Computed values

Task: estimate the MS-PBEl result for the Li-V-Os-Pb compound LiVOsPb [F-43m, no. 216].
Answer: calculated electronic band gap 0.37 eV

Q: What does TPSSh give for Lu2Si2O7 (lutetium pyrosilicate) [C2/m, no. 12]?
A: The calculated electronic band gap is 5.92 eV.
Experiment gives Lu2Si2O7 (C2/m) an optical gap of 7.15 eV (10 K, exciton peak in synchrotron VUV luminescence excitation).